Simulation summary

SevenNet-0+D3(BJ) (machine-learned potential) gives ZnTe (F-43m) a cell volume per atom of 28.2 Å³/atom. Measurements on it find a volume of 28.22 Å³/atom (diffraction).
DFT-PBEsol predicts that CCd2 (Fm-3m) has a cell volume per atom of 16.1 Å³/atom.
rev-vdW-DF2 predicts that GeP2Sn (I-42d) has a cell volume per atom of 23.5 Å³/atom.
r²SCAN+SOC gives IrPtAl4 (C2/m) a cell volume per atom of 14.3 Å³/atom.
hybrid DFT (HSE06) predicts that MgPb3PtTe5 (R3m) has a cell volume per atom of 29.7 Å³/atom.
DFT (r2SCAN) gives MoRh2Al3 (P4/mmm) a cell volume per atom of 13.8 Å³/atom.
DFT-PBEsol predicts that In5MgNi4Sn2 (P-42m) has a cell volume per atom of 19.1 Å³/atom.
DFT-PBEsol predicts that Ac4SSe3Te2 (Cm) (-0.5% strain applied along the [010] axis) has a cell volume per atom of 33.8 Å³/atom.
PET-MAD-S 1.6 (machine-learned potential) gives CdPd (Pm-3m) a cell volume per atom of 16.8 Å³/atom. In experiments on CdPd (P4/mmm), the volume is 16.64 Å³/atom (diffraction).
hybrid DFT (HSE06) predicts that CdCu2S4Si (Pmn21) (P = 2.5 GPa) has a cell volume per atom of 18.9 Å³/atom. Experiment gives CdCu2S4Si (Pmn21) at ambient pressure a volume of 19.24 Å³/atom (diffraction).
DFT (r2SCAN) predicts that CuMoRhW (Pmmm) has a cell volume per atom of 14.1 Å³/atom.
hybrid DFT (HSE06) gives BiNiPd4 (C2/m) a cell volume per atom of 15.7 Å³/atom.
SevenNet-0 (machine-learned potential) predicts that FePd5V2 (I4/mmm) has a cell volume per atom of 14.5 Å³/atom.
PET-OMat-S+D3(BJ) (machine-learned potential) predicts that In4PAsSb2 (Pmm2) (+1% biaxial strain in the (001) plane) has a cell volume per atom of 31.1 Å³/atom.
vdW-DF2 predicts that GaNZr2 (R3m) has a cell volume per atom of 17.4 Å³/atom.
PET-OMAD-S (machine-learned potential) predicts that BaMgCu2V2O8 (P-3) has a cell volume per atom of 12.2 Å³/atom.
DFT (r2SCAN) gives CdS3Zn2 (I-4m2) (biaxially strained by -1.5% in the (001) plane) a cell volume per atom of 21.1 Å³/atom.
optB86b-vdW gives Ir7Ti (Fm-3m) (biaxially strained by +2% in the (001) plane) a cell volume per atom of 14.7 Å³/atom.
HSE12 gives AlAs4Ga4InN2 (P1) a cell volume per atom of 18.9 Å³/atom.
hybrid DFT (HSE06) gives AuCaO2 (C2/m) a cell volume per atom of 14.2 Å³/atom.
DFT (r2SCAN) predicts that B4C4CdMg (P2/m) has a cell volume per atom of 10.0 Å³/atom.
hybrid DFT (HSE06) predicts that Ba3Y (Pmm2) has a cell volume per atom of 53.5 Å³/atom.
r²SCAN+D3(BJ) predicts that spinel CuGa2O4 (Fd-3m) has a cell volume per atom of 10.2 Å³/atom.
DFT (r2SCAN) predicts that Ca2Mg6N6Sr (P-31m) has a cell volume per atom of 13.5 Å³/atom.